Computed values

We ran DFT-PBEsol on I2LiO6Rb (Pm) and found that its computed band gap is 2.68 eV. We ran HSE06+D3(BJ) on In5GaSe3S3 (P3m1) and found that its computed band gap is 1.36 eV. We ran DFT-PBEsol on AgAu4Sb3Sr2 (P-4m2) and found that its computed band gap is 0.00 eV. When W2Zr2S7Se (P3m1) (on the lattice of W2Mo2S7Se) is calculated with HSE06+D3(BJ), the computed band gap is 0.00 eV. When HfVSe2Te2 (P-6m2) is calculated with rVV10, the computed band gap is 0.00 eV. When AsCsF4 (C2) is calculated with DFT-PBEsol, the computed band gap is 4.70 eV. We ran DFT (LDA) on C5Ta2W3 (P-6m2) and found that its computed band gap is 0.00 eV. Experimentally, PbS0.5Se0.5 (alloy, Fm-3m) has a band gap of 0.33 eV (300 K). When ordered PbS0.5Se0.5 (I4_1/amd) is calculated with r2SCAN+rVV10, the computed band gap is 0.56 eV. We ran hybrid DFT (HSE06) on SbZr3 (Pmmn) and found that its computed band gap is 0.00 eV. We ran DD-r2SCANH on Na2SrI4 (C2/m) and found that its computed band gap is 6.09 eV. When Al2As4Ca3 (C2/c) (-1.2% biaxial strain in the (010) plane) is calculated with hybrid DFT (HSE06), the computed band gap is 1.67 eV. We ran SOGGA11-X on Pb5SSe2Te2 (R-3m) and found that its computed band gap is 2.20 eV. When CuHf2Mo (P4/mmm) (on the lattice of Hf2MoPt) is calculated with DFT-PBEsol, the computed band gap is 0.00 eV. Experimentally, O2Si (phase not stated) has a band gap of 9.0 eV (300 K). When coesite (O2Si) is calculated with vdW-DF-cx, the computed band gap is 5.84 eV. Experimentally, MgBi2O6 (P42/mnm) has an optical gap of 1.8 eV (at an unstated temperature, on a degenerate n-type polycrystal). When MgBi2O6 (P42/mnm) (+1% biaxial strain in the (001) plane, other dimensions held) is calculated with CAM-B3LYP, the computed band gap is 3.90 eV. We ran r2SCAN+D3(BJ) on Ga5In3S3Se5 (P3m1) (at 2 GPa) and found that its computed band gap is 1.25 eV. Experimentally, unstrained BiCuOSe (ZrSiCuAs type, P4/nmm) has a band gap of 0.8 eV (approximate). We ran DFT (LDA) on BiCuOSe (P4/nmm) (+1.5% biaxial strain in the (001) plane) (remark: doubtful: the gap is so narrow that the bands may be crossed or inverted) and found that its computed band gap is 0.07 eV. We ran DFT (LDA) on KLiSTe4 (I-4) and found that its computed band gap is 0.15 eV. When I4InK3 (I4/mmm) is calculated with hybrid DFT (HSE06), the computed band gap is 2.85 eV. We ran PBE0 on Ag2LiNbSSe3 (Cm) and found that its computed band gap is 2.85 eV. We ran GW (G0W0 from HSE06) on AuClINa (R3m) and found that its computed band gap is 5.28 eV. When ordered Zr0.5Ti0.5V5 (C2/m) is calculated with DFT (LDA), the computed band gap is 0.00 eV. When Al3PSb2 (I-4m2) (-3% biaxial strain in the (001) plane) is calculated with hybrid DFT (HSE06), the computed band gap is 1.35 eV. When TiTaNb2Ge2 (P4mm) is calculated with hybrid DFT (HSE06), the computed band gap is 0.00 eV. We ran hybrid DFT (HSE06) on AsBaFMg (P4/nmm) and found that its computed band gap is 2.23 eV. When SiSnO4 (Cmmm) is calculated with hybrid DFT (HSE06), the computed band gap is 4.25 eV. We ran optB88-vdW on Ag2NaLiZn2Se4 (C222) and found that its computed band gap is 0.63 eV. We ran WC on CaCu2O3 (Pmmn) and found that its computed band gap is 0.00 eV. In the lab, PtSn4 (Ccce) shows a band gap of 0 eV (orthorhombic PtSn4 type, metallic, no gap). When PtSn4 (Ccce) is calculated with hybrid DFT (HSE06), the computed band gap is 0.00 eV. When ScZrRu2 (I4/mmm) is calculated with DFT (r2SCAN), the computed band gap is 0.00 eV. We ran hybrid DFT (HSE06) on Pt5Au (P4/mmm) (-1.2% biaxial strain in the (001) plane) and found that its computed band gap is 0.00 eV. We ran DFT (r2SCAN) on TiSi3Ge4 (Pm) and found that its computed band gap is 0.00 eV.